{"formula": "In1 N4 Sc3", "sg": "C2/m", "case": "+1.5% uniaxial strain along [001]", "xc": "PET-OMat-S (machine-learned potential)", "volume [Å³ per atom]": 12.0}
{"formula": "C2 Ge1 Si1", "sg": "P-6m2", "case": "+1.5% biaxial strain in the (0001) plane", "xc": "PBE0@PBE", "calculated smallest direct gap [eV]": 2.837}
{"formula": "cubic CsCaCl3", "xc": "MACE-MPA-0 (machine-learned potential)", "bulk modulus [GPa]": 23, "experiment": "bulk modulus = 25.3 GPa (cubic perovskite, 290 K, high-pressure neutron powder diffraction)"}
{"formula": "Cs1 Eu1 Ga4 H4", "sg": "P2/m", "xc": "PET-OMat-S (machine-learned potential)", "volume [Å³ per atom]": 18.5}
{"formula": "Hf1 Mo1 N2", "sg": "P-3m1", "xc": "PBEsol", "remark": "doubtful", "density of states within about 0.2 eV of the Fermi level [states/eV per atom]": 0.267, "mean Fermi velocity [10⁵ m/s]": 3.596}
{"formula": "As1 Fe1 Mn1 O6 Sr1", "sg": "R3", "xc": "PET-OMat-S (machine-learned potential)", "remark": "not the ground state", "shear modulus (Hill average) [GPa]": 63.47, "Young's modulus (Hill average) [GPa]": 155.5, "elastic constant C11 [GPa]": 213.4, "elastic constant C12 [GPa]": 79.98, "elastic constant C13 [GPa]": 38.74, "elastic constant C33 [GPa]": 139.2}
{"formula": "C1 Cr1 N1 Ti1", "sg": "P4/mmm", "case": "-2% uniaxial strain along [100]", "xc": "PBEsol", "remark": "not the ground state", "net moment [μB per atom]": 0.48}
{"formula": "Mo1 P1", "sg": "P63/mmc", "case": "+1.5% uniaxial strain along [1-100]", "xc": "PBEsol", "mean transverse strain [%]": -0.368}
{"formula": "Fe2 Mn1 Ni2 Pd1", "sg": "Cm", "case": "+2.4% biaxial strain in the (001) plane", "xc": "PBEsol", "density of states within about 0.2 eV of the Fermi level [states/eV per atom]": 0.804, "spin polarisation near the Fermi level [%]": -22.08, "largest spin moment on one atom [μB]": 3.323, "energy relative to the unstrained cell [meV/atom]": 10.42, "mean in-plane stress, positive in tension [GPa]": 5.547}
{"formula": "Fe4 O12 Te1 W1", "sg": "Cmmm", "xc": "HSEsol", "largest spin moment on one atom [μB]": 0.881}
{"formula": "Rb5Cl3Br2", "sg": "Immm", "case": "+1% biaxial strain in the (001) plane, other dimensions held", "xc": "HSE06@PBE", "calculated band gap [eV]": 5.65}
{"formula": "Cu2 Ga1 In1 O4", "sg": "P-3m1", "xc": "PBE", "shear modulus (Hill average) [GPa]": 41.62, "Young's modulus (Hill average) [GPa]": 112.8, "elastic constant C11 [GPa]": 171.2, "elastic constant C12 [GPa]": 77.87, "elastic constant C13 [GPa]": 94.38}
{"formula": "Ga3 In2 N5", "sg": "R3m", "xc": "HSE06+D4", "calculated band gap [eV]": 1.25, "experiment": "Ga3 In2 N5 (alloy, P63mc): band gap = 2.05 eV (film, optical transmission)"}
{"formula": "C1 O1 Pb1 Zr1", "sg": "P3m1", "xc": "LDA", "remark": "doubtful: the gap is so narrow that the bands may be inverted", "hole mass (harmonic mean over directions) [m_e]": 1.932}
{"formula": "InGaSeTe", "case": "sheet", "xc": "PBE", "remark": "doubtful", "electron affinity [eV]": 4.82}
{"formula": "Co1 Nd2 O4", "sg": "Fmmm", "xc": "rigid-ion Morse (force field)", "remark": "not the ground state", "volume [Å³ per atom]": 13.6}